Calculated properties

crystal & symmetry & case & method & remark & result & measured \\
\hline
Ba2Mn2Sb3Bi & Immm, no. 71 & - & GGA-PBE & - & lattice constant a 4.489 Å; lattice constant b 4.561 Å; lattice constant c 24.48 Å; density 6.355 g/cm³; mean distance to the nearest neighbour 3.077 Å; shortest distance from Sb to its first shell of neighbours 2.741 Å & - \\
Ni2CuSn & P3m1, no. 156 & (0001) plane strained biaxially by -3% & GGA-PBE & - & lattice constant a 4.112 Å; lattice constant c 10.67 Å; density 9.550 g/cm³; mean distance to the nearest neighbour 2.513 Å; shortest distance from Sn to its first shell of neighbours 2.501 Å; longest distance from Sn to its first shell of neighbours 3.037 Å & - \\
Sc2Pt3Si2 & Pbam, no. 55 & (010) plane strained biaxially by +2.25% & GGA-PBE & - & lattice constant a 6.559 Å; lattice constant b 8.611 Å; lattice constant c 4.159 Å; density 10.34 g/cm³; mean distance to the nearest neighbour 2.553 Å; shortest distance from Pt to its first shell of neighbours 2.412 Å & Sc2Pt3Si2 (Pbam): a = 6.349, b = 8.68, c = 4.032 Å (298 K, diffraction, on the paper's own axes) \\
KScTi2O6 & Amm2, no. 38 & - & r²SCAN & - & lattice constant a 7.638 Å; lattice constant b 5.436 Å; lattice constant c 5.704 Å; density 3.867 g/cm³; mean distance to the nearest neighbour 1.959 Å & - \\
ordered LiCd0.5Zn0.5F3 & R3, no. 146 & uniaxial [11-20] strain of +2.4% & GGA-PBEsol & - & lattice constant a 5.228 Å; lattice constant c 13.98 Å; density 4.529 g/cm³; mean distance to the nearest neighbour 1.978 Å; shortest distance from Zn to its first shell of neighbours 2.003 Å; longest distance from Zn to its first shell of neighbours 2.106 Å & - \\
LaFeSb3 & Pbcm & - & GGA-PBE & - & lattice constant a 13.19 Å; lattice constant b 6.145 Å; lattice constant c 6.101 Å & - \\
HfZr2TiO8 & C222 & - & GGA-PBEsol & - & lattice constant a 5.557 Å; lattice constant b 10.39 Å; lattice constant c 5.563 Å; density 5.552 g/cm³; mean distance to the nearest neighbour 2.005 Å; shortest distance from Hf to its first shell of neighbours 2.066 Å & - \\
ordered BaZr0.5Ti0.5O3 & P4/mmm, no. 123 & uniaxial [001] strain of +3% & LDA & - & lattice constant a 4.034 Å; lattice constant c 8.308 Å; density 6.261 g/cm³; mean distance to the nearest neighbour 2.146 Å; shortest distance from Ti to its first shell of neighbours 1.846 Å; longest distance from Ti to its first shell of neighbours 2.103 Å & - \\
Li2PbHfSe4 & Pmm2, no. 25 & P = 2 GPa & GGA-PBEsol & - & lattice constant a 3.840 Å; lattice constant b 5.395 Å; lattice constant c 8.379 Å; density 6.846 g/cm³; mean distance to the nearest neighbour 2.676 Å & - \\
ordered Hf0.5Ti0.5O2 & I-4m2, no. 119 & - & GGA-PBEsol & - & lattice constant a 3.894 Å; lattice constant c 10.05 Å; density 6.327 g/cm³; mean distance to the nearest neighbour 1.981 Å & Hf0.5Ti0.5O2 (Pbcn): density = 7.21 g/cm³ \\
In2SiGeO7 & Cm & -0.8% uniaxial strain along [001] & GGA-PBEsol & - & lattice constant a 6.614 Å; lattice constant b 8.800 Å; lattice constant c 4.810 Å; density 5.364 g/cm³; mean distance to the nearest neighbour 1.762 Å; shortest distance from O to its first shell of neighbours 1.612 Å & - \\
KSrCO3F & P-6m2, no. 187 & (11-20) plane strained biaxially by +2% & GGA-PBE & - & lattice constant a 5.391 Å; lattice constant c 4.862 Å; density 2.839 g/cm³; mean distance to the nearest neighbour 1.868 Å; shortest distance from C to its first shell of neighbours 1.302 Å; longest distance from C to its first shell of neighbours 1.307 Å & unstrained KSrCO3F (P-6m2): a = 5.26, c = 4.696 Å \\
ordered InTe0.5S0.5 & Ima2, no. 46 & (001) plane strained biaxially by -1.2% & GGA-PBEsol & - & lattice constant a 6.660 Å; lattice constant b 8.030 Å; lattice constant c 8.173 Å; density 5.916 g/cm³; mean distance to the nearest neighbour 2.782 Å; shortest distance from Te to its first shell of neighbours 2.817 Å & - \\
ordered Ta0.5Nb0.5As0.5P0.5 & Imm2, no. 44 & (001) plane strained biaxially by -1% & GGA-PBE & - & lattice constant a 3.341 Å; lattice constant b 3.398 Å; lattice constant c 11.70 Å; density 9.495 g/cm³; mean distance to the nearest neighbour 2.552 Å; shortest distance from As to its first shell of neighbours 2.597 Å & - \\
TiC3O8 & C2/m & - & GGA-PBE & doubtful & lattice constant a 10.01 Å; lattice constant c 4.975 Å; β of the conventional cell 94.59 ° & - \\
HgGeSe2 & Pmn21, no. 31 & (001) plane strained biaxially by -1.2% & GGA-PBEsol & - & lattice constant a 3.869 Å; lattice constant b 4.505 Å; lattice constant c 10.57 Å; density 7.771 g/cm³; mean distance to the nearest neighbour 2.486 Å; shortest distance from Se to its first shell of neighbours 2.425 Å & - \\